Calculated properties

At the DFT (r2SCAN) level, LaTaO4 (I41/a, No. 88) (at a pressure of 1.5 GPa) shows a V/N of 14 Å3/atom. As measured, LaTaO4 (Cmc21) at ambient pressure has a volume of 13.70 Å³/atom (diffraction).